Task: estimate the PBEsol result for In₃Na₅O₄ (space group C2/m).
Answer: volumetric mass density 4.207 g/cm3, average nearest-neighbor distance 2.319 Å, lattice parameter a 11.63 Å, unit-cell parameter b 6.402 Å, c-axis lattice parameter 6.458 Å and β (conventional cell) 120.8 °

Task: estimate the AM05 result for HfZrN2 (space group P-6m2) (+1% uniaxial strain along [1-100], other dimensions held) (remark: doubtful).
Answer: mean carrier speed at the Fermi energy 4.629 10⁵ m/s

Task: estimate the LDA result for TaP (space group I4₁md) (-2.4% axial strain in the [100] direction).
Answer: total energy per atom referenced to zero strain 7.979 meV per atom and tension-positive uniaxial stress -6.896 GPa

Q: What does PET-MAD-S 1.6 (machine-learned potential) give for ZnO ((0001) in-plane biaxial strain of +3%)?
A: The minimum optical phonon frequency ω_min at the Γ point (imaginary modes negative) is 99.90 cm⁻¹.

Q: What does PBEsol give for Cs₂SnPbCl₆ (space group P4/mmm) ((001) in-plane biaxial strain of +2%)?
A: The total energy per atom referenced to zero strain is 4.447 meV per atom and the mean in-plane stress (negative in compression) is 1.171 GPa.

Q: What does HSE06 give for tetragonal Ru₂Si₃?
A: The computed band gap is 0.93 eV.
When it is measured, the band gap is 0.44 eV (tetragonal, high-temperature phase, above 1200 K, high-temperature resistivity).

Task: estimate the PBE+D3(BJ) result for Mo2S3Te (space group Imm2) (-0.8% uniaxial strain along [100]).
Answer: atomic volume 19.1 Å^3/atom

Q: What does r2SCAN give for HfZrO4 (space group I41/a) (+2% biaxial strain in the (001) plane)?
A: The atomic volume is 11.5 Å^3/atom.

Q: What does PBEsol give for NbTi₅C₂N₂ (space group C2) ((001) in-plane biaxial strain of -1%)?
A: The average DOS within approximately ±0.2 eV of the Fermi level is 0.595 states/eV per atom, the total energy per atom referenced to zero strain is 3.440 meV per atom and the mean in-plane stress (negative in compression) is -4.785 GPa.

Task: estimate the rev-vdW-DF2 result for Y₂Se₃ (space group Pnma) ((001) in-plane biaxial strain of +1%).
Answer: lattice parameter a 11.21 Å, unit-cell parameter b 4.045 Å, c-axis lattice parameter 10.78 Å, volumetric mass density 5.632 g/cm3, average nearest-neighbor distance 2.904 Å and minimum first-shell distance around Y 2.879 Å
When unstrained Y2Se3 (Fddd) is measured, the density is 5.13 g/cm³.

Task: estimate the MACE-MPA-0 (machine-learned potential) result for TiMo₄Cr₃N₈ (space group P3m1) (under 8 GPa).
Answer: atomic volume 9.2 Å^3/atom

Q: What does PBEsol give for CdZnSn₂O₆ (space group R3)?
A: The minimum optical phonon frequency ω_min at the Γ point (imaginary modes negative) is 109.0 cm⁻¹.

Q: What does r2SCAN give for HfNb3WC5 (space group R3m)?
A: The average DOS within approximately ±0.2 eV of the Fermi level is 0.291 states/eV per atom.

Q: What does revPBE give for SrY₂CoO₅ (space group Immm) (ferromagnetically ordered)?
A: The magnetic moment is 0.24 μ_B/atom.

Q: What does PBEsol give for ScInGa₂O₆ (space group P3̄m1) (remark: without LO-TO splitting)?
A: The highest Γ-point phonon frequency is 664 cm⁻¹.

Task: estimate the PBEsol result for CrTiCN (space group R3m) ((0001) in-plane biaxial strain of -3%, no out-of-plane cell relaxation).
Answer: average DOS within approximately ±0.2 eV of the Fermi level 0.679 states/eV per atom, mean carrier speed at the Fermi energy 2.213 10⁵ m/s, electron spin polarization in an energy window around E_F 39.49 %, total energy per atom referenced to zero strain 27.91 meV per atom and mean in-plane stress (negative in compression) -19.43 GPa

Q: What does r2SCAN give for Mo₆InS₈ (space group R3̄) ((0001) in-plane biaxial strain of -0.75%)?
A: The atomic volume is 18.4 Å^3/atom.

Q: What does PBEsol give for Ga₂Al₃P₄As (space group R3m)?
A: The static ε_r is 11.7.

Task: estimate the PBE result for Pt₃Cu (space group Pmmm).
Answer: lattice parameter a 2.764 Å, unit-cell parameter b 3.907 Å, c-axis lattice parameter 5.483 Å, volumetric mass density 18.19 g/cm3, average nearest-neighbor distance 2.709 Å and minimum first-shell distance around Pt 2.676 Å

Task: estimate the PBEsol result for Y₃Sc₄N₇ (space group R3̄m) (ordered R3̄m structure with 43% unlike-atom pairs).
Answer: formation energy per atom -1.92 eV atom⁻¹

Task: estimate the PBE result for ordered Hf₀.₇₅Zr₀.₂₅O₂ (space group C2/m).
Answer: directionally averaged hole effective mass (harmonic mean) 2.010 m_e

Task: estimate the PBEsol result for InAlPSb (space group Pmm2) (cell parameters taken from InGaPSb).
Answer: θ_D from elastic constants 281.8 K

Task: estimate the LAK result for ScTaAl₂ (space group Pmn2₁) ((001) in-plane biaxial strain of +2%, no out-of-plane cell relaxation).
Answer: computed band gap 0.00 eV

Task: estimate the PBEsol result for a 2D sheet of PdTaNbS₆ (strained +2% along both in-plane axes).
Answer: work function 5.63 eV

Task: estimate the PBEsol result for CrNiTe₂ (space group P3̄m1) (+3% axial strain in the [112̄0] direction).
Answer: magnetic moment 0.68 μ_B/atom

Task: estimate the PET-OMat-S (machine-learned potential) result for Be₂Zn₂SeSTe₂ (space group P3m1).
Answer: formation energy per atom -0.47 eV atom⁻¹

Q: What does LDA+SOC give for Li2ZrTeO6 (space group R3) (+0.8% biaxial strain in the (0001) plane)?
A: The directionally averaged hole effective mass (harmonic mean) is 2.155 m_e, the total energy per atom referenced to zero strain is 0.904 meV per atom and the mean in-plane stress (negative in compression) is 1.765 GPa.

Task: estimate the PBE result for NbWMo2 (space group Fm-3m) (remark: without LO-TO splitting).
Answer: highest Γ-point phonon frequency 243 cm⁻¹

Task: estimate the PBE result for InNaO (space group P4/mmm) ((001) in-plane biaxial strain of -0.75%).
Answer: average DOS within approximately ±0.2 eV of the Fermi level 0.220 states/eV per atom, mean carrier speed at the Fermi energy 5.356 10⁵ m/s, total energy per atom referenced to zero strain 0.650 meV per atom and mean in-plane stress (negative in compression) -0.609 GPa

Q: What does PBE give for Si₆GeC₅ (space group P31m)?
A: The directionally averaged hole effective mass (harmonic mean) is 0.531 m_e.

Q: What does r2SCAN+rVV10 give for 1T-NbSe₂ ((0001) in-plane biaxial strain of -1%)?
A: The atomic volume is 21.8 Å^3/atom.
In the lab, unstrained NbSe2 (P-6m2) shows a volume of 21.56 Å³/atom (diffraction).

Q: What does HSE06@PBE give for SiC₇ (space group P4̄3m) ((001) in-plane biaxial strain of +2%)?
A: The computed smallest direct gap is 3.494 eV.